Calculated properties

We ran GGA-PBEsol on RuPdNi2Ge4 [Pm] ((001) plane strained biaxially by +1.5%) and found that its volume is 14 Å³/atom. When TiTa2Si6 [C222] (uniaxially strained by -1% along [010]) is calculated with PET-MAD-S 1.6 (machine-learned potential), the volume is 14 Å³/atom. When nickeline (NiAs) (at 10 GPa) is calculated with GGA-PBEsol, the volume is 13 Å³/atom. Experimentally, NiAs (P63/mmc) at ambient pressure has a volume of 14.07 Å³/atom (diffraction). We ran r2SCAN meta-GGA on Sn2STe [P4/mmm] (at 1 GPa) and found that its volume is 28 Å³/atom.